First-principles data

- magnesium fluoride, film, in (100) orientation,, about 9 Å thick, with chlorine in place of the outermost fluorine: LDA IP 7.42 eV
- Al1 Ga1 Ru2 (space group P4/mmm, No. 123), neutral Va_Al, periodic cell with 32 atoms: GGA-PBEsol near-Fermi-level density of states (DOS, window half-width ≈ 0.4 eV) 0.880 states/eV per atom
- Ge5 N8 Si1 (space group I4̄, No. 82), neutral Va_N (next to 3 Ge), vs. pure elements, 28 atoms/cell: TPSS (remark: doubtful: it includes the strain energy of another functional's geometry) ΔEf 2.02 eV
- Br1 I1 Rb2 (space group P4/mmm, No. 123), (110) surface plane, 14.2 Å slab: PBE+D4 IP 5.71 eV
- zinc-blende SiGe, (110) surface plane, H-terminated 9.9 Å slab: HSE computed direct gap Eg,dir 1.816 eV
- Zr2Ag, (001) film, about 12 Å thick, with Hf for the outermost Zr: optB86b-vdW computed VBM–CBM gap 0.00 eV
- Cu1 Ni1 Se1 Te1 (space group R3m, No. 160), (112̄0) surface plane, 3.7 Å slab: BLYP (remark: doubtful) near-Fermi-level density of states (DOS, window half-width ≈ 0.2 eV) 0.595 states/eV per atom
- Al1 Ge1 Sr1 (space group P6̄m2, No. 187), (112̄0) surface plane, 8.6 Å slab: GGA-PBEsol surface energy γ 0.93 J m-2
- CdIn4As4S (space group R3m), (11-20) surface, 8.7 Å film: PET-OMAD-S (machine-learned potential) surface energy γ 0.49 J m-2
- monoclinic KO₃Cl, (010) surface plane, 11.2 Å slab: r²SCAN IP 7.02 eV
- tungsten disulfide (space group P6₃/mmc, No. 194): rev-vdW-DF2 reciprocal of the direction-averaged inverse hole effective mass 0.626 m₀; vs expt.: WS2 (single layer, P63/mmc): hole mass 0.39 m_e (monolayer, film, 300 K, parabolic fit of ARPES bands)
- Co2 Fe3 Ni1 (space group Cmmm, No. 65): EAM (force field) (remark: doubtful: it relaxed to a cell whose proportions differ from the given one's by over 8%) volume per atom 11.4 Å3/atom
- cubic palladium diselenide: optB86b-vdW (remark: doubtful: it includes the strain energy of another functional's geometry) formation energy -0.26 eV/atom
- Ge1 Si13 (space group R3m, No. 160): GFN1-xTB (tight binding) arithmetic mean of the Voigt and Reuss shear moduli 45.83 GPa, polycrystalline Young's modulus (Hill) 116.2 GPa, C11 151.4 GPa, C12 53.16 GPa
- Te (space group P3121): GGA-PBE a 4.569 Å, cell length c 5.894 Å; vs expt.: a = 4.46, c = 5.93 Å (A8)
- Ge1 Ni2 Si1 (space group P2₁, No. 4), (100) surface plane, 4.5 Å slab: RPBE (remark: doubtful: it includes the strain energy of another functional's geometry) surface energy γ 0.47 J m-2
- C1 In1 Y3 (space group Pm3̄m, No. 221), N_C, x_N = 12.5%: r²SCAN a 4.905 Å, average distance from the dopant site to its 6 nearest neighbors 2.447 Å, ΔV/V (per-atom volumes) -0.836 %
- Ge1 Si9 Sn2 (space group Fmm2, No. 42): PET-MAD-S 1.6 (machine-learned potential) arithmetic mean of the Voigt and Reuss shear moduli 35.94 GPa, polycrystalline Young's modulus (Hill) 92.17 GPa, highest Gamma-point phonon wavenumber of the calculated cell 473.7 cm^-1, energy relative to the composition-weighted average of SnSi₃ and Si₃Ge in their Fmm2 forms 4.943 meV atom⁻¹, Hill-averaged Poisson ratio 0.282, calculated Vickers hardness (empirical relation) 5.427 GPa
- Co4 Ge1 Si3 (space group R3, No. 146), neutral Co_Ge, periodic cell with 32 atoms: TPSS (remark: doubtful: the moment doesn't fit the electron count, so bands are partly filled on this k-mesh) total spin moment per cell 4.816 μ_B, largest single-site spin moment (m_max) 1.791 μ_B
- Au1 Pd1 (space group P4/nmm, No. 129), Cd_Pd, 1-in-16 replacement: GGA-PBE (remark: doubtful) near-Fermi-level density of states (DOS, window half-width ≈ 0.4 eV) 0.668 states/eV per atom
- galena (PbS) (space group Fm-3m): LDA (remark: doubtful) vL (polycrystal) 3.765 km/s, transverse wave speed cT in a polycrystalline solid 2.125 km/s, Debye temperature from elastic constants 242.5 K; vs expt.: longitudinal speed of sound 3.77 km/s (galena), transverse speed of sound 1900 m/s (300 K, ultrasonic pulse-echo), Debye temperature 229 K (from elastic constants)
- In1 P1 Pt5 (space group P4/mmm, No. 123): GGA-PBEsol near-Fermi-level density of states (DOS, window half-width ≈ 0.4 eV) 0.264 states/eV per atom
- Fe2AsI (space group P-6m2), (11-20) surface, 5.6 Å film: GGA-PBEsol (remark: doubtful) near-Fermi-level density of states (DOS, window half-width ≈ 0.2 eV) 0.662 states/eV per atom, near-EF spin polarization -46.15 %
- MnP-type nickel monosilicide (space group Pnma, No. 62), (001) surface plane, 11.3 Å slab: r²SCAN surface energy γ 2.10 J m-2
- Ga2SeS (space group P-6m2), In substituting for Ga (next to 1 Ga and 3 Se), 1 in 16: LDA (remark: doubtful: it includes the strain energy of another functional's geometry) substitutional energy 0.40 eV
- germanium diselenide (space group Fdd2, No. 43), Sb_Ge (site 1 of 2), 1-in-12 replacement: GGA-PBE (remark: doubtful: it includes the strain energy of another functional's geometry) substitutional energy 0.71 eV
- Cd2 Mg1 O4 Zn1 (space group Pm, No. 6), neutral Oᵢ, periodic cell with 32 atoms: HSE06@PBE computed largest Eg near the Fermi energy 2.114 eV, computed highest occupied to lowest unoccupied eigenvalue gap 2.114 eV
- zircon-type hafnium silicate, (110) surface plane, 7.0 Å slab: SevenNet-0 (machine-learned potential) surface energy γ 1.23 J m-2
- In2NP (space group R3m), neutral H interstitial, 28-atom cell, from the pure elements: MACE-MPA-0 (machine-learned potential) ΔEf -0.32 eV
- ZrTiSi4 (space group Amm2), neutral Zr vacancy, 30-atom cell, from the pure elements: r²SCAN ΔEf 3.90 eV
- t-barium tetrafluorostannate, 2D sheet, 2-layer: PBEsol+D3 conduction band minimum below the vacuum level 2.18 eV
- Li1 N3 Na2 O6 (space group Cm, No. 8): GGA-PBEsol a 7.552 Å, cell length b 10.27 Å, cell length c 5.272 Å